## MnP-type PdSi, (001) slab, 6.1 Å film
DFT (PBE) results
workfunction: 4.48 eV

## As2B3Sb (No. 156), neutral Sb_As defect (site 1 of 2), 24-atom cell, from the pure elements
r2SCAN+rVV10 results
remark: doubtful: it includes the strain energy of another functional's geometry
formation enthalpy: 1.03 eV

## HfO8Si2Th (No. 119), (100) slab, 3.4 Å film
r2SCAN meta-GGA results
electron affinity (EA): 3.00 eV

## ordered W0.5Mo0.5Se2 (No. 12), 2D slab, 1 layer
PBE+D3(BJ) results
electron affinity (EA): 3.65 eV

## CMgSnTe, (11-20)-oriented slab, about 8 Å thick (on the ordered crystal's own axes)
DFT (PBE) results
ionization energy: 4.54 eV

## S2W (No. 194), 2D slab, 2 layers
optB88-vdW results
electron affinity (EA): 4.13 eV
measured: S2W (R3m): electron affinity 3.62 eV (film, 1 layer, inverse photoemission with UPS)

## Al4AsP2Sb (No. 160)
PET-MAD-S 1.6 (machine-learned potential) results
remark: without LO-TO splitting
highest-frequency Γ mode without LO–TO splitting: 435 1/cm

## MgO (No. 166), neutral V_O defect, under -2.4% of biaxial strain in the (111) plane, 32-atom cell
HSE06 hybrid DFT results
theoretical maximum bandgap in the neighbourhood of the Fermi energy: 4.322 eV
theoretical E_gap (HOMO-LUMO): 4.322 eV
measured: undoped MgO (phase not stated): band gap 7.8 eV (bulk value, approximate)

## ThCr2Si2-type As2BaPd2, (100) slab, 6.8 Å film
DFT (PBE) results
workfunction: 3.71 eV

## TiTaS2Te2 (C2/m)
r2SCAN+rVV10 results
D(E) averaged from about 0.2 eV below to about 0.2 eV above E_F: 0.528 states/eV per atom

## AlGa2N3 (No. 156), Sn_Al defect (site 2 of 2), 25% Sn
HSE06 hybrid DFT results
remark: doubtful
total spin magnetic moment of the cell: 0.125 Bohr magnetons
maximum local spin moment: 0.037 Bohr magnetons

## CoFeNi (No. 156), (11-20) slab, 4.9 Å film
r2SCAN meta-GGA results
D(E) averaged from about 0.2 eV below to about 0.2 eV above E_F: 0.848 states/eV per atom
spin polarisation of the electronic states near the Fermi level: -67.15 %
maximum local spin moment: 3.139 Bohr magnetons

## C2PbSi (No. 156), (11-20) slab, 5.1 Å film
DFT (PBE) results
⟨d_NN⟩: 1.851 Å
film thickness t from the outermost nuclear positions: 4.089 Å
shortest interatomic distance: 1.476 Å

## alpha-cristobalite O2Si
HSE06@PBE results
theoretical energy band gap: 7.26 eV
measured: O2Si (phase not stated): band gap 8.95 eV

## SSeSn (No. 12), 2D slab, 1 layer
PBE+D3 results
ionization energy: 6.19 eV

## ordered Zn0.75Cd0.25S (No. 215)
DFT (PBEsol) results
formation energy per atom: -0.77 eV atom⁻¹